Relaxed structures from a DFT study of interstitial Cl in NbO2 (I41/a)

They can include metastable forms and reference structures, such as a clean host or a free molecule. Learned potentials proposed many of the starting structures, and made any amorphous part.

A periodic cell (ClNb32O64, charge -1), relaxed in r2SCAN with forces of up to 0.21 eV/Å left:
97
Lattice="-6.8629 -6.8629 -2.9952 -6.8629 6.8629 -2.9952 0 0 -11.981" pbc="T T T"
O -11.884 0.152 -16.433
O -10.624 -1.742 -15.004
O -7.053 1.648 -15.026
O -10.16 1.811 -14.996
Nb -8.709 -1.739 -14.833
Nb -5.206 -1.572 -13.652
Nb -8.664 1.787 -13.655
Nb -5.132 5.027 -13.666
O -8.59 -0.172 -13.475
O -11.851 0.355 -13.485
O -5.209 0.369 -13.513
O -9.67 4.018 -13.471
O -5.199 -3.612 -13.408
O -8.497 -3.262 -13.405
O -4.848 3.013 -13.421
Cl -7.309 3.733 -13.42
Nb -12.004 -1.585 -13.29
O -3.783 -1.477 -12.183
Nb -5.331 -5.189 -12.122
Nb -8.336 -1.695 -12.125
Nb -1.754 -1.735 -12.064
O -7.251 -5.24 -11.961
O -10.381 -1.75 -11.958
O -7.202 1.526 -11.963
O -3.222 1.593 -11.998
O -9.941 1.665 -11.977
O -6.385 -1.71 -11.903
Nb -11.889 1.695 -11.812
Nb -5.284 1.665 -11.809
O -6.556 5.468 -11.805
Nb -1.69 1.617 -10.674
O -5.158 3.249 -10.57
O -8.554 3.609 -10.585
O -5.255 -3.822 -10.483
O -8.484 -3.078 -10.531
Nb -4.71 -1.955 -10.485
O -8.539 -0.348 -10.478
O -1.813 -0.337 -10.458
O -5.055 0.156 -10.456
O -11.958 0.16 -10.422
Nb -8.596 -4.992 -10.337
Nb -8.578 1.582 -10.31
O -6.422 -1.739 -9.236
O -7.028 -5.283 -9.098
Nb -5.008 1.712 -9.135
O -10.487 -1.766 -8.965
O -10.118 1.829 -8.969
O -7.032 1.834 -8.956
O -3.075 1.776 -8.998
O -6.665 5.115 -8.928
Nb -8.46 -1.729 -8.818
Nb -1.692 -1.68 -8.847
O -3.865 -1.532 -8.764
Nb -8.584 1.86 -7.649
Nb -5.044 4.987 -7.638
O -5.208 -3.586 -7.504
Nb -5.508 -1.558 -7.494
O -1.799 -0.185 -7.5
O -8.603 -0.113 -7.465
O -11.867 0.387 -7.533
O -5.237 0.371 -7.48
O -8.469 -3.337 -7.427
Nb -11.9 -1.555 -7.379
O -5.111 3.059 -7.428
O -8.605 3.828 -7.446
Nb -5.288 -5.148 -6.154
Nb -8.423 -1.712 -6.21
Nb -1.882 -1.729 -6.147
O -7.217 -5.232 -5.957
O -10.442 -1.762 -5.984
O -3.812 -1.749 -6.007
O -7.228 1.692 -5.989
O -3.258 1.699 -6.015
O -9.959 1.78 -5.998
O -6.448 5.18 -6.006
O -6.491 -1.65 -5.782
Nb -11.877 1.718 -5.82
Nb -5.304 1.713 -5.792
Nb -8.372 5.154 -5.834
Nb -1.684 1.574 -4.685
O -5.172 -3.796 -4.505
O -8.57 -3.099 -4.539
O -8.644 -0.353 -4.531
O -1.732 -0.398 -4.48
O -5.069 0.178 -4.492
O -5.216 3.277 -4.53
O -8.496 3.62 -4.549
Nb -8.587 -5.016 -4.357
Nb -5.086 -1.875 -4.29
Nb -8.61 1.56 -4.325
O -7.021 -5.229 -3.098
O -6.699 -1.712 -3.117
Nb -4.981 1.727 -3.105
O -3.048 1.671 -3.052
O -6.621 5.494 -3.139
O -3.602 -1.747 -2.928
O -1.748 -0.222 -1.536

A periodic cell (ClNb32O64, charge +1), relaxed in r2SCAN with forces of up to 0.32 eV/Å left:
97
Lattice="-6.8629 -6.8629 -2.9952 -6.8629 6.8629 -2.9952 0 0 -11.981" pbc="T T T"
O -11.764 0.153 -16.576
Nb -8.57 -2.005 -15.084
O -7.047 1.555 -15.035
O -10.512 -1.781 -14.93
O -10.114 1.682 -14.896
Nb -8.505 5.073 -14.938
Nb -8.605 -4.791 -13.67
Nb -5.061 -1.575 -13.689
Nb -12.05 -1.589 -13.635
Nb -8.568 1.58 -13.608
O -5.228 -3.619 -13.474
O -5.111 3.042 -13.52
O -8.563 -0.383 -13.424
O -12.063 0.327 -13.442
O -8.677 3.622 -13.446
O -8.547 -2.902 -13.287
O -5.124 0.367 -13.278
Nb -5.137 5.005 -13.343
O -3.697 -2.106 -12.298
Nb -5.261 -5.151 -12.146
O -10.542 -1.655 -11.96
O -6.429 -1.67 -11.956
O -9.973 1.648 -11.998
O -7.242 1.75 -11.973
O -3.321 1.765 -11.951
O -6.676 4.904 -11.977
O -7.185 -4.927 -11.885
Nb -11.906 1.723 -11.807
Nb -8.359 -1.584 -11.749
Nb -5.313 1.758 -11.71
O -8.692 3.784 -10.706
Nb -4.775 -1.818 -10.615
O -2.969 -0.83 -10.591
O -5.039 -3.747 -10.455
O -8.643 -3.119 -10.511
Cl -0.668 -0.051 -10.484
O -8.629 -0.183 -10.411
O -12.074 0.144 -10.416
O -5.241 0.205 -10.414
Nb -8.642 1.864 -10.282
O -5.038 3.268 -10.32
O -6.477 -1.733 -9.279
O -7.045 -5.177 -9.114
Nb -1.895 -1.664 -9.105
Nb -5.021 1.687 -9.053
O -10.614 -1.756 -9.029
O -3.037 1.668 -9.023
O -7.021 1.814 -8.975
Nb -8.756 4.908 -8.996
O -6.592 5.042 -9.002
Nb -8.449 -1.697 -8.877
O -10.209 1.749 -8.906
O -3.958 -1.858 -8.772
Nb -8.598 1.906 -7.684
Nb -5.116 5.05 -7.715
O -8.564 -3.315 -7.552
O -8.64 -0.093 -7.552
Nb -11.834 -1.618 -7.487
Nb -5.57 -1.615 -7.525
O -1.725 -0.373 -7.506
O -5.337 -3.601 -7.424
O -12.015 0.296 -7.433
O -5.182 0.313 -7.431
Nb -1.72 1.663 -7.356
O -5.099 3.079 -7.396
O -8.473 3.871 -7.305
Nb -8.475 -1.686 -6.305
Nb -5.306 -5.154 -6.133
O -10.568 -1.79 -6.032
O -3.78 -1.778 -6.024
O -3.202 1.649 -5.995
O -7.214 1.684 -5.993
O -9.919 1.856 -6.02
O -6.406 5.108 -5.973
O -7.268 -5.221 -5.894
Nb -5.29 1.746 -5.851
O -6.554 -1.665 -5.802
Nb -11.876 1.749 -5.846
Nb -8.392 5.19 -5.74
O -8.628 -3.076 -4.78
O -5.089 0.222 -4.637
Nb -1.652 1.542 -4.599
O -5.123 -3.721 -4.528
O -8.64 -0.403 -4.525
O -1.606 -0.438 -4.546
O -8.405 3.628 -4.492
Nb -8.631 1.55 -4.368
O -5.078 3.101 -4.417
Nb -8.608 -4.995 -4.26
Nb -5.083 -1.789 -4.299
O -6.978 -4.928 -3.108
O -6.452 4.981 -3.094
O -6.664 -1.725 -2.956
O -3.482 -1.674 -3.03
O -3.072 1.54 -3.026
Nb -5.004 1.552 -2.97
O -1.646 -0.223 -1.365

A periodic cell (ClNb32O64, atomic moments summing to 0.9 μB), relaxed in r2SCAN with forces of up to 0.18 eV/Å left:
97
Lattice="-6.8629 -6.8629 -2.9952 -6.8629 6.8629 -2.9952 0 0 -11.981" pbc="T T T"
O -11.931 0.161 -16.492
O -10.638 -1.727 -15.011
O -10.176 1.814 -14.965
Nb -8.632 5.072 -14.979
Nb -8.713 -1.754 -14.844
Nb -5.213 -1.565 -13.661
Nb -8.641 1.767 -13.665
Nb -5.163 5.025 -13.647
O -8.542 -0.192 -13.522
O -11.863 0.352 -13.491
O -5.207 0.384 -13.52
O -5.221 -3.597 -13.431
O -8.521 -3.27 -13.4
Cl -7.279 3.68 -13.369
O -9.667 4.053 -13.422
Nb -11.99 -1.573 -13.307
O -4.79 2.985 -13.332
O -3.798 -1.531 -12.187
Nb -5.308 -5.182 -12.15
Nb -8.334 -1.696 -12.138
O -7.24 -5.235 -11.967
O -10.374 -1.754 -11.959
O -3.212 1.538 -11.988
O -9.943 1.66 -12.002
O -6.386 -1.709 -11.887
O -7.201 1.495 -11.946
Nb -8.53 5.184 -11.862
Nb -5.275 1.646 -11.773
Nb -11.89 1.675 -11.804
O -6.541 5.474 -11.827
Nb -1.675 1.627 -10.679
O -5.159 3.24 -10.555
O -8.577 3.613 -10.573
O -8.465 -3.066 -10.501
Nb -4.725 -1.956 -10.478
O -8.547 -0.356 -10.485
O -1.836 -0.34 -10.464
O -5.263 -3.815 -10.446
O -11.973 0.135 -10.391
O -5.044 0.139 -10.423
Nb -8.573 -4.989 -10.347
Nb -8.576 1.576 -10.33
O -7.021 -5.309 -9.101
O -6.431 -1.721 -9.142
Nb -4.99 1.715 -9.125
O -10.48 -1.745 -9.001
O -10.115 1.81 -8.961
O -7.033 1.823 -8.968
O -3.063 1.771 -8.985
O -6.667 5.112 -8.938
Nb -8.533 -1.707 -8.834
O -3.853 -1.533 -8.737
Nb -8.583 1.865 -7.661
Nb -5.052 5 -7.657
O -5.203 -3.604 -7.48
Nb -5.42 -1.58 -7.476
O -1.789 -0.19 -7.508
O -11.863 0.342 -7.523
O -5.236 0.386 -7.459
O -8.604 3.836 -7.461
O -8.448 -3.294 -7.444
O -8.561 -0.118 -7.446
O -5.106 3.054 -7.426
Nb -11.911 -1.609 -7.348
Nb -8.483 -1.692 -6.17
Nb -1.858 -1.725 -6.174
Nb -5.283 -5.17 -6.133
O -7.226 -5.255 -5.951
O -3.811 -1.714 -6.012
O -7.227 1.746 -5.98
O -3.224 1.676 -6.012
O -9.966 1.777 -6.03
O -6.452 5.143 -5.977
O -10.443 -1.793 -5.913
Nb -8.375 5.186 -5.9
O -6.524 -1.627 -5.821
Nb -11.882 1.733 -5.842
Nb -5.304 1.694 -5.834
Nb -1.672 1.596 -4.68
O -5.083 3.234 -4.633
O -8.592 3.694 -4.612
O -5.176 -3.763 -4.524
O -8.567 -3.121 -4.533
O -1.71 -0.395 -4.498
O -8.654 -0.319 -4.506
O -5.065 0.264 -4.471
Nb -8.606 -5.042 -4.37
Nb -5.105 -1.835 -4.314
Nb -8.629 1.627 -4.329
O -6.676 5.43 -3.177
O -7.036 -5.248 -3.124
O -6.704 -1.696 -3.127
O -7.016 1.686 -3.123
O -3.055 1.686 -3.096
O -3.63 -1.703 -2.957
Nb -5.006 1.847 -2.999
O -1.779 -0.295 -1.523

A periodic cell (ClNb32O64, charge +3), relaxed in r2SCAN with forces of up to 0.15 eV/Å left:
97
Lattice="-6.8629 -6.8629 -2.9952 -6.8629 6.8629 -2.9952 0 0 -11.981" pbc="T T T"
O -11.826 0.459 -16.711
Nb -12.012 -1.599 -16.635
O -7.044 -5.091 -14.992
O -10.702 -1.678 -15.004
Nb -12.252 1.317 -14.965
O -10.146 1.651 -15.014
O -7.066 1.81 -14.998
Nb -8.702 -1.824 -14.854
Nb -5.157 -1.866 -13.681
Nb -8.611 1.723 -13.653
O -4.757 3.126 -13.68
O -8.773 -0.276 -13.525
O -5.207 0.226 -13.518
O -8.925 3.715 -13.547
O -5.201 -3.856 -13.266
O -8.778 -3.204 -13.294
O -11.85 0.305 -13.301
Cl -6.651 3.812 -12.361
O -10.683 -1.729 -12.074
Nb -8.447 -1.663 -12.071
O -3.798 -1.696 -12.085
O -3.298 1.553 -12.087
O -6.345 6.252 -12.066
O -7.26 -5.018 -12.032
O -6.554 -1.769 -11.987
O -7.28 1.314 -12.029
O -9.939 1.733 -12
Nb -1.875 -1.706 -11.823
Nb -5.273 1.609 -11.778
Nb -11.889 1.722 -11.798
Nb -8.487 5.222 -11.806
Nb -1.771 1.734 -10.675
O -5.123 -3.906 -10.583
Nb -5.373 5.165 -10.578
O -8.728 -3.016 -10.51
O -1.833 -0.255 -10.467
O -12.016 0.13 -10.487
O -5.156 0.071 -10.502
Nb -8.604 -4.969 -10.363
Nb -5.116 -1.989 -10.359
O -8.743 -0.396 -10.422
Nb -8.589 1.588 -10.414
O -5.007 3.161 -10.417
O -8.652 3.583 -10.429
O -7.013 -5.084 -9.143
O -6.689 -1.776 -9.114
Nb -5.022 1.601 -9.137
O -10.655 -1.799 -8.954
O -3.63 -1.714 -8.956
O -3.103 1.64 -8.947
O -10.114 1.665 -8.95
O -7.052 1.724 -8.946
O -6.541 5.063 -8.871
Nb -8.644 -1.735 -8.794
Nb -8.593 1.842 -7.679
Nb -5.175 -1.622 -7.623
Nb -5.014 4.997 -7.59
O -1.668 -0.115 -7.456
O -5.111 3.003 -7.465
O -8.537 3.82 -7.481
O -5.192 -3.588 -7.396
O -8.513 -3.286 -7.376
Nb -12 -1.492 -7.351
O -8.59 -0.16 -7.441
O -5.184 0.332 -7.425
O -11.992 0.402 -7.44
Nb -5.283 -5.176 -6.196
Nb -1.763 -1.699 -6.187
Nb -8.425 -1.714 -6.129
O -10.487 -1.667 -5.988
O -3.725 -1.644 -6
O -3.21 1.684 -5.98
O -7.239 1.756 -6.02
O -9.933 1.895 -6.006
O -6.426 5.064 -6.001
O -7.215 -5.233 -5.924
O -6.504 -1.642 -5.92
Nb -5.303 1.766 -5.882
Nb -8.422 5.144 -5.909
O -5.126 -3.729 -4.711
Nb -1.637 1.594 -4.669
O -8.67 -3.132 -4.579
O -1.55 -0.374 -4.487
O -8.6 -0.33 -4.452
O -5.175 0.348 -4.493
O -5.111 3.049 -4.464
O -8.558 3.812 -4.453
Nb -8.588 -5.063 -4.372
Nb -8.609 1.584 -4.359
Nb -5.11 -1.773 -4.318
O -6.759 -1.801 -3.08
O -3.026 1.526 -3.089
O -6.665 5.129 -3.056
Nb -5.012 -4.749 -3.025
O -3.532 -1.689 -3.015
Nb -4.956 1.645 -2.831
O -1.652 -0.359 -1.469

A periodic cell (ClNb32O64, charge +2, atomic moments summing to 0.9 μB), relaxed in r2SCAN with forces of up to 0.31 eV/Å left:
97
Lattice="-6.8629 -6.8629 -2.9952 -6.8629 6.8629 -2.9952 0 0 -11.981" pbc="T T T"
O -11.759 0.153 -16.583
Nb -8.571 -2.014 -15.091
O -7.046 1.559 -15.036
O -10.511 -1.792 -14.925
O -10.11 1.684 -14.905
Nb -8.512 5.065 -14.906
Nb -8.605 -4.803 -13.673
Nb -5.059 -1.584 -13.69
Nb -12.05 -1.585 -13.637
Nb -8.567 1.566 -13.617
O -5.225 -3.627 -13.471
O -5.111 3.038 -13.518
O -8.566 -0.391 -13.426
O -12.055 0.332 -13.437
O -8.687 3.607 -13.43
O -8.55 -2.913 -13.291
O -5.125 0.36 -13.272
Nb -5.136 5.005 -13.343
O -3.694 -2.106 -12.292
Nb -5.261 -5.158 -12.142
O -10.542 -1.661 -11.958
O -6.428 -1.674 -11.956
O -9.966 1.657 -11.994
O -7.246 1.755 -11.971
O -3.319 1.756 -11.952
O -6.677 4.896 -11.973
O -7.185 -4.927 -11.889
Nb -8.355 -1.592 -11.766
Nb -11.906 1.728 -11.806
Nb -5.307 1.756 -11.71
Nb -4.779 -1.819 -10.61
O -2.973 -0.823 -10.581
O -8.68 3.796 -10.631
O -5.04 -3.751 -10.453
O -8.643 -3.118 -10.509
Cl -0.669 -0.059 -10.476
O -8.628 -0.183 -10.427
O -12.052 0.154 -10.405
O -5.248 0.207 -10.403
Nb -8.632 1.846 -10.316
O -5.058 3.267 -10.318
O -6.485 -1.736 -9.28
O -7.043 -5.188 -9.115
Nb -1.889 -1.684 -9.113
Nb -5.013 1.691 -9.051
O -10.614 -1.759 -9.021
O -3.042 1.668 -9.027
O -7.053 1.795 -8.981
O -6.584 5.072 -8.993
Nb -8.46 -1.689 -8.884
O -10.169 1.745 -8.926
O -3.957 -1.866 -8.768
Nb -8.603 1.886 -7.657
Nb -5.114 5.055 -7.712
O -8.563 -3.307 -7.55
Nb -11.846 -1.618 -7.479
Nb -5.575 -1.61 -7.531
O -1.722 -0.36 -7.515
O -8.632 -0.087 -7.532
O -5.337 -3.598 -7.417
O -12 0.3 -7.442
O -5.2 0.32 -7.433
Nb -1.716 1.688 -7.361
O -5.108 3.078 -7.401
O -8.474 3.873 -7.362
Nb -8.481 -1.688 -6.299
Nb -5.314 -5.146 -6.128
O -10.568 -1.796 -6.036
Nb -1.907 -1.841 -5.995
O -3.792 -1.739 -6.029
O -3.204 1.644 -6.001
O -7.22 1.701 -5.997
O -9.914 1.874 -6.018
O -6.409 5.101 -5.976
O -7.262 -5.223 -5.899
Nb -5.289 1.752 -5.852
O -6.556 -1.668 -5.807
Nb -11.879 1.748 -5.848
Nb -8.395 5.171 -5.751
O -8.623 -3.089 -4.784
O -5.098 0.231 -4.635
Nb -1.657 1.577 -4.606
O -5.099 -3.725 -4.536
O -8.64 -0.408 -4.527
O -1.597 -0.419 -4.519
O -8.406 3.635 -4.493
Nb -8.624 1.544 -4.366
O -5.076 3.092 -4.417
Nb -8.607 -5.008 -4.267
Nb -5.091 -1.785 -4.3
O -6.976 -4.942 -3.116
O -6.458 4.977 -3.093
O -6.665 -1.738 -2.952
O -3.481 -1.688 -3.041
Nb -5.002 1.544 -2.957
O -3.07 1.536 -3.03
O -1.638 -0.257 -1.387

A periodic cell (ClNb32O64, charge +5), relaxed in r2SCAN with forces of up to 0.15 eV/Å left:
97
Lattice="-6.8629 -6.8629 -2.9952 -6.8629 6.8629 -2.9952 0 0 -11.981" pbc="T T T"
O -12.023 0.118 -16.442
O -10.583 -1.742 -14.95
O -10.119 1.586 -14.97
Nb -8.686 -1.631 -14.899
O -7.095 1.841 -14.886
O -12.024 0.291 -13.686
O -5.353 -3.573 -13.628
O -8.307 -3.197 -13.632
Nb -8.646 1.882 -13.627
Nb -5.13 5.044 -13.639
Nb -8.285 -5.227 -13.462
O -5.302 0.42 -13.536
O -8.453 -0.146 -13.446
O -5.105 3.053 -13.393
O -8.593 3.803 -13.379
Nb -12.002 -1.664 -13.281
Nb -5.042 -1.674 -13.265
Nb -5.257 -5.145 -12.252
Nb -1.813 -1.796 -12.165
Nb -8.504 -1.718 -12.205
O -3.651 -2.69 -12.051
Nb -11.886 1.325 -12.005
O -9.96 1.617 -11.953
Nb -5.328 1.668 -11.963
O -7.255 1.819 -11.966
O -6.482 5.08 -11.951
O -10.417 -1.798 -11.916
O -6.521 -1.662 -11.856
O -3.057 2.01 -11.944
Nb -8.386 5.184 -11.858
O -7.192 -5.128 -11.808
Cl -3.746 -0.344 -11.547
Nb -12.005 -1.65 -10.662
O -8.495 -3.071 -10.555
O -1.393 -0.299 -10.567
O -8.692 3.676 -10.559
Nb -5.106 -2.098 -10.475
O -8.543 -0.33 -10.534
O -5.15 3.119 -10.464
O -5.207 -3.97 -10.404
Nb -8.553 -5.001 -10.258
O -5.598 0.605 -10.283
Nb -8.544 1.614 -10.331
O -11.903 0.318 -10.247
O -3.05 1.753 -9.056
O -10.598 -1.758 -8.987
O -6.55 -1.778 -8.963
O -3.711 -1.634 -8.988
O -9.957 1.749 -8.98
O -7.027 -5.286 -8.903
Nb -8.687 -1.733 -8.933
Nb -4.966 1.794 -8.89
O -7.321 1.882 -8.9
O -6.756 5.206 -8.929
Nb -5.117 -1.725 -7.608
O -8.56 -0.161 -7.617
O -1.808 -0.139 -7.599
O -5.172 0.33 -7.555
O -11.983 0.359 -7.566
O -5.085 -3.811 -7.549
O -5.254 3.161 -7.494
O -8.705 3.831 -7.534
O -8.548 -3.213 -7.403
Nb -11.99 -1.585 -7.333
Nb -8.716 1.902 -7.315
Nb -8.449 -1.629 -6.192
Nb -1.825 -1.646 -6.166
O -7.225 1.684 -6.077
O -3.302 1.765 -6.074
O -7.217 -5.114 -6.024
Nb -5.325 -5.021 -5.994
O -10.44 -1.733 -5.965
O -6.441 -1.739 -6.004
O -3.853 -1.713 -6.007
O -6.521 5.249 -6.018
O -10.084 1.68 -5.939
Nb -5.258 1.749 -5.854
Nb -8.418 5.222 -5.91
Nb -1.769 1.654 -4.659
O -8.51 3.613 -4.741
O -8.457 -3.001 -4.551
O -8.469 -0.287 -4.568
O -5.196 3.284 -4.585
Nb -8.759 -4.916 -4.459
O -5.078 -3.754 -4.496
O -1.872 -0.307 -4.467
O -5.152 0.23 -4.536
Nb -5.148 -1.756 -4.323
Nb -8.59 1.669 -4.34
O -7.206 -5.183 -3.272
Nb -5.139 1.764 -3.173
O -3.764 -1.661 -2.969
O -6.48 -1.621 -2.971
O -3.157 1.768 -2.99
O -6.679 4.972 -2.977
Nb -5.284 -5.193 -2.865
O -1.765 -0.181 -1.549

A periodic cell (ClNb32O64, charge +7), relaxed in r2SCAN with forces of up to 0.19 eV/Å left:
97
Lattice="-6.8629 -6.8629 -2.9952 -6.8629 6.8629 -2.9952 0 0 -11.981" pbc="T T T"
O -11.96 0.092 -16.393
Nb -8.721 -1.788 -15.057
O -10.095 1.638 -14.984
Nb -8.678 4.711 -14.998
O -10.64 -1.802 -14.925
Nb -8.466 1.758 -13.805
Nb -5.117 5.027 -13.698
Nb -5.116 -1.595 -13.553
O -8.378 -0.378 -13.555
O -5.104 -3.66 -13.52
O -8.414 -3.215 -13.5
O -12.214 0.36 -13.451
O -5.02 0.381 -13.505
O -5.013 2.998 -13.482
Nb -12.137 -1.53 -13.443
O -8.613 3.678 -13.296
Nb -5.28 -5.184 -12.18
Nb -8.447 -1.811 -12.162
O -10.528 -1.687 -12.106
Cl -10.042 1.149 -12.074
O -6.486 5.073 -12.114
O -3.758 -1.779 -11.992
O -6.45 -1.707 -12.018
O -7.177 1.625 -12.002
O -7.265 -5.13 -11.889
O -3.129 1.645 -11.868
Nb -5.124 1.773 -11.869
Nb -8.445 5.136 -11.79
O -5.118 -3.753 -10.646
Nb -11.917 -1.628 -10.624
O -1.621 -0.466 -10.575
Nb -1.524 1.435 -10.575
O -8.659 -3.028 -10.518
O -8.451 -0.413 -10.513
O -5.167 0.31 -10.496
O -12.11 0.458 -10.495
O -5.249 3.076 -10.486
O -8.444 3.568 -10.514
Nb -5.12 -1.76 -10.295
Nb -8.243 1.635 -10.338
O -3.023 1.747 -9.224
O -7.323 -5.15 -9.128
O -3.598 -1.705 -9.056
Nb -5.382 -4.711 -8.953
O -6.684 -1.736 -9.041
O -10.632 -1.581 -9.049
Nb -11.871 1.782 -9.046
Nb -8.65 -1.579 -8.887
O -9.752 1.556 -8.938
Nb -4.938 1.644 -8.754
O -7.093 1.657 -8.84
O -6.62 5.155 -8.826
Nb -5.143 -2.031 -7.597
O -11.872 0.347 -7.597
O -4.148 -3.864 -7.485
O -8.685 -3.027 -7.507
O -1.818 -0.132 -7.542
O -5.075 0.066 -7.525
Nb -2.068 1.83 -7.48
O -5.072 3.272 -7.512
O -8.578 3.744 -7.495
Nb -8.216 -4.95 -7.369
Nb -12.013 -1.621 -7.404
O -8.518 -0.302 -7.432
O -6.349 -3.919 -7.27
Nb -8.519 1.772 -7.244
Nb -1.702 -1.683 -6.169
Nb -4.937 1.665 -6.162
O -10.462 -1.707 -6.121
O -3.701 -1.728 -5.96
O -6.539 -1.634 -6.013
O -9.973 1.624 -5.982
O -7.038 1.687 -5.98
O -6.53 5.204 -6.038
O -7.173 -5.526 -5.803
Nb -8.516 -1.721 -5.766
Nb -11.982 1.639 -5.843
O -2.976 1.798 -5.725
O -8.656 3.786 -4.781
Nb -5.119 -1.776 -4.621
O -1.705 -0.195 -4.568
O -5.052 3.183 -4.56
O -5.106 -3.795 -4.514
O -8.487 -3.301 -4.5
O -5.038 0.243 -4.499
O -8.538 -0.244 -4.42
Nb -8.506 1.823 -4.373
O -7.042 -5.238 -3.178
Nb -1.586 -1.558 -3.195
Nb -4.94 1.73 -3.24
O -6.686 5.002 -3.051
O -6.448 -1.746 -3.012
O -3.768 -1.708 -3.046
O -6.883 1.717 -3.03
O -2.941 1.732 -3.021
O -1.808 -0.506 -1.491
Nb -1.736 1.501 -1.364

A periodic cell (ClNb32O64, charge +7), relaxed in HSE06 with forces of up to 0.11 eV/Å left:
97
Lattice="-6.8629 -6.8629 -2.9952 -6.8629 6.8629 -2.9952 0 0 -11.981" pbc="T T T"
O -11.998 0.108 -16.484
Nb -8.776 -1.74 -15.124
O -10.643 -1.775 -14.985
O -10.104 1.659 -15.007
Nb -8.672 4.679 -15.004
Nb -8.471 1.756 -13.844
Nb -5.162 4.988 -13.68
O -8.432 -0.417 -13.552
O -5.116 -3.677 -13.514
O -8.472 -3.1 -13.509
Nb -5.106 -1.581 -13.502
O -12.18 0.341 -13.487
O -5.03 0.35 -13.5
O -5.054 2.98 -13.486
Nb -12.077 -1.49 -13.399
O -8.543 3.663 -13.336
Nb -5.276 -5.196 -12.198
Nb -8.433 -1.835 -12.17
O -10.494 -1.638 -12.073
Cl -10.043 1.293 -12.068
O -6.51 5.084 -12.071
O -7.25 -5.167 -12.009
O -3.735 -1.842 -12.009
O -6.462 -1.702 -12.028
O -7.174 1.628 -11.962
O -3.145 1.657 -11.936
Nb -5.13 1.733 -11.828
Nb -8.451 5.095 -11.785
Nb -11.943 -1.673 -10.689
O -5.228 -3.786 -10.616
O -8.652 -3.065 -10.586
O -1.652 -0.517 -10.592
Nb -1.597 1.329 -10.648
O -8.456 -0.392 -10.461
O -5.142 0.289 -10.519
O -12.091 0.465 -10.48
O -5.185 3.037 -10.52
O -8.473 3.576 -10.469
Nb -8.227 1.627 -10.326
Nb -5.137 -1.826 -10.239
O -2.998 1.703 -9.233
O -7.359 -5.184 -9.096
O -3.572 -1.806 -9.054
O -10.619 -1.612 -9.054
O -6.732 -1.771 -9.011
Nb -5.446 -4.696 -8.913
Nb -8.678 -1.513 -8.866
O -9.676 1.591 -8.93
O -7.085 1.68 -8.872
O -6.656 5.171 -8.9
Nb -4.9 1.641 -8.758
Nb -5.147 -2.015 -7.655
O -11.894 0.339 -7.556
O -8.716 -3.017 -7.511
O -1.798 -0.171 -7.549
O -5.044 0.067 -7.549
Nb -2.037 1.821 -7.521
O -5.069 3.285 -7.524
O -8.553 3.807 -7.458
Nb -8.289 -4.899 -7.37
O -4.278 -3.872 -7.362
Nb -11.961 -1.61 -7.368
O -8.545 -0.313 -7.433
O -6.442 -3.943 -7.276
Nb -8.532 1.894 -7.288
Nb -1.746 -1.683 -6.188
Nb -4.917 1.659 -6.242
Nb -5.129 -5.114 -6.08
O -7.068 1.716 -6.079
Nb -8.342 5.379 -6.086
O -10.472 -1.728 -6.019
O -9.93 1.688 -6.024
O -6.476 5.219 -6.015
O -6.491 -1.661 -5.909
O -3.718 -1.726 -5.923
O -7.204 -5.525 -5.826
Nb -8.473 -1.705 -5.78
Nb -11.937 1.667 -5.824
O -2.961 1.778 -5.788
O -8.6 3.801 -4.773
O -5.095 -3.787 -4.557
O -8.472 -3.269 -4.476
Nb -5.073 -1.803 -4.548
O -1.696 -0.291 -4.521
O -5.001 0.298 -4.498
O -5.014 3.123 -4.479
O -8.525 -0.226 -4.441
Nb -8.499 1.839 -4.357
Nb -4.946 1.709 -3.221
O -7.007 -5.186 -3.089
O -6.884 1.691 -3.055
O -6.663 5.003 -3.083
O -6.363 -1.715 -3.003
O -3.811 -1.702 -3.014
O -2.932 1.712 -3.023
O -1.78 -0.494 -1.48
Nb -1.677 1.583 -1.328
